{"formula": "tetragonal Mg2ScY3", "sg": "P4/mmm", "case": "uniaxial [100] strain of +1.5%", "xc": "DFT (r2SCAN)", "DOS within ~0.2 eV of E_F [states/eV per atom]": 1.419, "energy relative to the unstrained structure [meV per atom]": 0.830, "uniaxial tensile stress (negative in compression) [GPa]": 0.482}
{"formula": "orthorhombic ordered In0.75Ga0.25P", "sg": "Amm2", "expt.": "In0.75Ga0.25P (P63mc): band gap 1.6 eV (nanostructure, 10 K, photoluminescence assigned to band-to-band emission)", "xc": "r2SCANh", "calculated bandgap [eV]": 1.49}
{"formula": "trigonal HfO6Sn2", "sg": "P-31m", "case": "uniaxial [0001] strain of +2.4%", "xc": "PET-MAD-S 1.6+D3(BJ) (machine-learned potential)", "V/N [Å³ per atom]": 12.1}
{"formula": "trigonal ISbTe", "sg": "P3m1", "xc": "PET-MAD-S 1.6+D3(BJ) (machine-learned potential)", "isotropic average of the lattice thermal conductivity tensor at 300 K [W m⁻¹ K⁻¹]": 2.183, "lattice contribution to the thermal conductivity normal to the c axis at 300 K [W m⁻¹ K⁻¹]": 2.882, "κ_L,c(300 K) [W m⁻¹ K⁻¹]": 0.784, "average κ_L at 300 K (isotopically pure) [W m⁻¹ K⁻¹]": 2.192}
{"formula": "zinc-blende gallium antimonide", "sg": "F-43m", "case": "(110) in-plane biaxial strain of +1.5%", "xc": "DFT (LDA)", "V/N [Å³ per atom]": 28.4}
{"formula": "monoclinic O8Sc4Sn", "sg": "C2/m", "case": "same cell size and shape as Ga4SnO8", "xc": "DFT (r2SCAN)", "static k value": 13.0}
{"formula": "SrFeOsO6", "sg": "P312", "xc": "SevenNet-0 (machine-learned potential)", "polycrystalline transverse sound velocity [km s⁻¹]": 2.186, "θ_D^el [K]": 302.3}
{"formula": "orthorhombic ordered Sc0.5Al0.5N", "sg": "Pmc21", "case": "uniaxial [010] strain of +1.5%", "xc": "DFT-PBEsol", "remark": "doubtful", "length of lattice vector b [Å]": 6.193, "cell length c [Å]": 4.421, "maximum first-shell Al–neighbour separation r_max [Å]": 2.021, "mean strain normal to the load axis [%]": -0.996}